Calculated properties

According to r2SCANh, tetragonal KMnTe2 (space group #119) has a largest atomic moment of 4.35 μB, a magnetisation of 0.34 T and a lead of parallel spins over the best other order of 13 meV per magnetic atom.

At the DFT (r2SCAN) level, Mg3(O2)4 (space group R-3m) (remark: the magnetic order is undecided) shows a largest atomic moment of 0.25 μB, a magnetisation of 0.00 T and a lead of parallel spins over the best other order of 0.0 meV per magnetic atom.

According to r2SCAN+rVV10, monoclinic Cr(BF4)F (space group #15) has a largest atomic moment of 3.07 μB, a magnetisation of 0.53 T and a lead of parallel spins over the best other order of 0.0 meV per magnetic atom.

At the DFT (r2SCAN) level, tetragonal MgNi2F6 (space group #136) shows a largest atomic moment of 1.72 μB, a magnetisation of 0.00 T and a lead of parallel spins over the best other order of -13 meV per magnetic atom.

According to DFT (r2SCAN), orthorhombic LiFeGe (space group #59) has a largest atomic moment of 2.74 μB, a magnetisation of 0.71 T and a size of the spin polarisation at Fermi level of 12 %.

At the r2SCAN+rVV10 level, trigonal KFeTeO6 (space group #149) shows a largest atomic moment of 2.32 μB, a magnetisation of 0.00 T and a lead of parallel spins over the best other order of -8 meV per magnetic atom.

At the r2SCAN+U level, orthorhombic lithium manganese phosphate (LiMnPO4) (space group #33) shows a largest atomic moment of 4.12 μB, a magnetisation of 0.00 T and a lead of parallel spins over the best other order of -3 meV per magnetic atom. Experiment gives LiMnPO4 (Pnma) an ordered moment of 4.29 μB (for Mn).

According to DFT (r2SCAN), tetragonal GdPt3Si (space group #99) (remark: the magnetic order is undecided) has a largest atomic moment of 7.04 μB, a magnetisation of 0.00 T, a size of the spin polarisation at Fermi level of 0.0 % and a lead of parallel spins over the best other order of -1 meV per magnetic atom.

According to r2SCAN+U, monoclinic Mn2TeO6 (space group #14) has a largest atomic moment of 3.37 μB, a magnetisation of 0.96 T and a lead of parallel spins over the best other order of 4 meV per magnetic atom.

At the DFT (r2SCAN) level, tetragonal GdYH4 (space group #123) shows a largest atomic moment of 6.90 μB, a magnetisation of 0.00 T, a size of the spin polarisation at Fermi level of 0.0 % and a lead of parallel spins over the best other order of -4 meV per magnetic atom.

At the DFT (r2SCAN) level, double perovskite Sr2MgReO6 shows a largest atomic moment of 0.46 μB, a magnetisation of 0.10 T, a size of the spin polarisation at Fermi level of 100 % and a lead of parallel spins over the best other order of 13 meV per magnetic atom.

According to DFT (r2SCAN), Gd3Ni2 (space group R-3) (remark: the magnetic order is undecided) has a largest atomic moment of 7.23 μB, a magnetisation of 2.36 T, a size of the spin polarisation at Fermi level of 44 % and a lead of parallel spins over the best other order of 4 meV per magnetic atom. As measured, Gd3Ni2 (C2/m) has a net moment of 4.2 μB/atom (at 5 K, by magnetisation, on a polycrystal).

At the r2SCAN+U level, GeVO3 (space group R-3) shows a largest atomic moment of 2.17 μB, a magnetisation of 0.00 T and a lead of parallel spins over the best other order of -224 meV per magnetic atom.

According to r2SCAN+U, tetragonal CoMnO2 (space group #122) has a largest atomic moment of 3.99 μB, a magnetisation of 0.47 T and a lead of parallel spins over the best other order of -151 meV per magnetic atom.

At the hybrid DFT (HSE06) level, orthorhombic K3Ni2F8 (space group #51) shows a largest atomic moment of 1.72 μB, a magnetisation of 0.00 T and a lead of parallel spins over the best other order of -54 meV per magnetic atom.

According to r2SCAN+U, K3Ni2O5 (space group P-1) has a largest atomic moment of 1.22 μB, a magnetisation of 0.00 T and a lead of parallel spins over the best other order of -16 meV per magnetic atom.